First-principles data

PBEsol gives Mo3Rh4Co (Cmm2) a volume of 13.8 Å³/atom. optB88-vdW predicts that TiIrSi (Pnma) has a density of states within about 0.4 eV of the Fermi level of 0.655 states/eV per atom. N12 predicts that ScZrCoSi2 (C2/m) has a formation energy of -1.11 eV/atom. LDA gives Ta2NbIr3Ga3 (Ama2) a density of states within about 0.4 eV of the Fermi level of 0.385 states/eV per atom. PET-MAD-S 1.6 (machine-learned potential) gives MgCd2Y3Au2Ag (Ama2) a transverse speed of sound in a polycrystal of 1.822 km/s and an elastic Debye temperature of 214.9 K. LDA gives TaSe5 (Cmcm) ((100) biaxial strain, ε = +1%) a density of states within about 0.4 eV of the Fermi level of 0.354 states/eV per atom. r2SCAN gives FePtNi14 (Amm2) ((100)-plane biaxial strain: -2.25%, cell clamped out of plane) a net magnetic moment of 0.86 μB/atom. PET-MAD-S 1.6 (machine-learned potential) predicts that RhAsS (Pmn21) has a bulk modulus of 142 GPa. rVV10 predicts that C6H11NS5 (P1) (remark: doubtful) has a mean electron effective mass of 2.88 m_e. PET-OMAD-S (machine-learned potential) gives RbKHgSb (P-3m1) a volume of 36.3 Å³/atom. PBEsol predicts that rock-salt NpBi has a largest spin moment on one atom of 3.703 μB. In the lab, it shows an ordered moment of 2.48 μB (for Np, neutron diffraction). r²SCAN+rVV10 gives Mo2RhCo (P4/mmm) a density of states within about 0.2 eV of the Fermi level of 0.519 states/eV per atom and a mean Fermi velocity of 6.300 10⁵ m/s.